{"formula": "ordered Hf₀.₂₅Zr₀.₂₅Ti₀.₅O₂", "sg": "No. 21", "case": "+1.5% biaxial strain in the (001) plane, other dimensions held", "xc": "PBE", "computed direct band gap [eV]": 2.218}
{"formula": "MgSiO₃", "sg": "No. 8", "xc": "r2SCAN", "computed direct band gap [eV]": 2.111, "experiment": "MgSiO3 (enstatite, Pbca): band gap = 8.8 eV (300 K, normal-incidence specular reflectance)"}
{"formula": "ZnHgI4", "sg": "P-4m2", "case": "-2.4% uniaxial strain along [100]", "xc": "PBE+D3(BJ)", "computed direct band gap [eV]": 1.518}
{"formula": "ZnGaAlO₄", "sg": "No. 74", "xc": "LDA", "computed direct band gap [eV]": 3.243}
{"formula": "Ga4Al2P3Sb3", "sg": "P-4m2", "case": "on the lattice of Ga4Al2P3As3", "xc": "LDA", "computed direct band gap [eV]": 0.337}
{"formula": "SiO₂", "sg": "No. 15", "case": "-3% uniaxial strain along [010]", "xc": "HSE06", "computed direct band gap [eV]": 7.572, "experiment": "unstrained SiO2 (P42/mnm): optical gap = 8.75 eV (single crystal, 290 K, optical absorption threshold)"}
{"formula": "GeSi₂O₆", "sg": "No. 21", "case": "at 8 GPa", "xc": "HSE06@PBE", "computed direct band gap [eV]": 6.710}
{"formula": "Zr₃Sn₃N₈", "sg": "No. 146", "xc": "WC", "computed direct band gap [eV]": 1.023}
{"formula": "Cs2AgSbI6", "sg": "Fm-3m", "xc": "PBE+D3(BJ)", "computed direct band gap [eV]": 1.392}
{"formula": "ZrCoBi", "sg": "No. 216", "xc": "r2SCAN", "computed direct band gap [eV]": 1.885}
{"formula": "LiCuTa₂O₆", "sg": "No. 146", "xc": "HSE03", "computed direct band gap [eV]": 2.216}
{"formula": "SnSiGe2", "sg": "I-42d", "case": "-3% biaxial strain in the (001) plane, other dimensions held", "xc": "PBE", "computed direct band gap [eV]": 0.539}
{"formula": "ScTaO₄", "sg": "No. 115", "case": "at 4.5 GPa", "xc": "r2SCAN", "computed direct band gap [eV]": 3.475}
{"formula": "ordered MoS₀.₇₅Te₁.₂₅", "sg": "No. 8", "case": "-1.5% uniaxial strain along [100]", "xc": "HSE06@PBE", "computed direct band gap [eV]": 0.672}
{"formula": "t-ZrO₂", "case": "-0.75% biaxial strain in the (110) plane", "xc": "HSE06@PBE", "computed direct band gap [eV]": 6.113, "experiment": "ZrO2 (tetragonal, P42/nmc): smallest direct gap = 5.87 eV (film, nanostructure, 5 nm layers in Al2O3 nanolaminate, Al2O3 absorption subtracted, optical transmission and reflection)"}
{"formula": "In3GaAl2N6", "sg": "Cm", "case": "-1% biaxial strain in the (100) plane", "xc": "PBE", "computed direct band gap [eV]": 0.796}
{"formula": "In6P5As", "sg": "C222", "case": "-1.6% biaxial strain in the (001) plane", "xc": "HSE06@PBE", "computed direct band gap [eV]": 0.899}
{"formula": "KLaAu₄O₈", "sg": "No. 82", "case": "+2% biaxial strain in the (001) plane", "xc": "PBEsol", "computed direct band gap [eV]": 1.723}
{"formula": "SnSi₂Ge₃", "sg": "No. 44", "case": "-1% uniaxial strain along [010]", "xc": "HSE06@PBE", "computed direct band gap [eV]": 1.113}
{"formula": "ordered Cs₀.₅Li₀.₅TaO₃", "sg": "No. 225", "xc": "HSE06@PBE", "computed direct band gap [eV]": 3.902}
{"formula": "CaAl2Si2-type BaCd2As2", "sg": "P-3m1", "xc": "MS2", "computed direct band gap [eV]": 0.363, "experiment": "band gap = 0.73 eV (powder, photoluminescence)"}
{"formula": "cubic perovskite CsCdF3", "sg": "Pm-3m", "case": "-1% biaxial strain in the (001) plane", "xc": "HSE06@PBE", "computed direct band gap [eV]": 6.696}
{"formula": "cubic perovskite CaHfO₃", "case": "at 3 GPa", "xc": "GW (G0W0 from LDA)", "computed direct band gap [eV]": 6.050}
{"formula": "RbLuS₂", "sg": "No. 166", "case": "on the lattice of CsLuS2", "xc": "HSE06@PBE", "computed direct band gap [eV]": 3.582}
{"formula": "InGa₅P₆", "sg": "No. 8", "case": "-1.5% biaxial strain in the (001) plane", "xc": "LDA", "computed direct band gap [eV]": 1.103}
{"formula": "Si₃Ge₂C₃", "sg": "No. 35", "case": "+1.5% biaxial strain in the (001) plane, other dimensions held", "xc": "HSE06", "computed direct band gap [eV]": 0.440}
{"formula": "α-CsCl", "sg": "No. 221", "case": "+1.5% biaxial strain in the (111) plane, other dimensions held", "xc": "B3PW91", "computed direct band gap [eV]": 6.966, "experiment": "unstrained CsCl (Pm-3m): band gap = 8.2 eV"}
{"formula": "CdS", "sg": "No. 186", "case": "on the lattice of CdSe", "xc": "WC", "computed direct band gap [eV]": 0.765, "experiment": "unstrained CdS (greenockite, P63mc): band gap = 2.4 eV"}
{"formula": "SrGeO₂", "case": "sheet", "xc": "r2SCAN", "computed direct band gap [eV]": 3.004}
{"formula": "ZnSnO₃", "sg": "No. 155", "case": "-3.6% biaxial strain in the (0001) plane", "xc": "HSE06@PBE", "computed direct band gap [eV]": 2.929, "experiment": "unstrained ZnSnO3 (R-3): band gap = 3.7 eV (powder, optical absorption)"}
{"formula": "orthorhombic GeTe", "case": "+4.5% shear strain between [001] and [010]", "xc": "rev-vdW-DF2", "computed direct band gap [eV]": 0.444}
{"formula": "In2SeS", "sg": "P-6m2", "case": "+1.6% biaxial strain in the (0001) plane", "xc": "HSE06@PBE", "computed direct band gap [eV]": 0.896}